Computed values

Magnéli phase W$_{10}$O$_{29}$
functional: r2SCAN+rVV10
formation energy: -2.32 eV/atom
experiment: formation enthalpy = -16200 kJ/mol for W20O58 (monoclinic)

Heusler Cu$_{2}$MnIn
functional: GGA-PBEsol
magnetic moment: 0.92 μB/atom
experiment: saturation moment per atom = 1.01 μB (L2_1 (Heusler), per Mn atom, from saturation magnetisation at 0 K, magnetic measurements)

delafossite CuGaO2 (R-3m)
functional: r2SCAN, harmonic
remark: without LO-TO splitting
highest zone-center phonon: 726 cm-1
experiment: highest zone-centre phonon = 729 cm⁻¹ (rhombohedral delafossite, Raman spectroscopy)

bunsenite (NiO), on the r2SCAN+U structure
functional: LC-ωPBE
theoretical least direct gap: 10.13 eV
experiment: NiO (R-3m): band gap = 3.5 eV (4 K, optical reflectivity)

beta-MgMoO$_{4}$ (C2/m, #12)
functional: DFT-LDA
volume: 12.9 Å³/atom
experiment: volume = 13.23 Å³/atom (293 K, diffraction)

tetragonal BiOCl (P4/nmm, #129)
functional: r²SCAN
cohesive energy: 3.56 eV per atom

AgAlTe$_{2}$ (I-42d, #122)
functional: HSE06+D3
theoretical least direct gap: 2.31 eV
experiment: band gap = 2.27 eV (300 K, room-temperature measurement quoted from Tell et al.)

zinc-blende BP (F-43m, #216)
functional: vdW-DF3-opt2
longitudinal speed of sound: 11.3 km/s
transverse speed of sound: 7.39 km/s
Debye temperature: 1061 K
experiment: Debye temperature = 985 K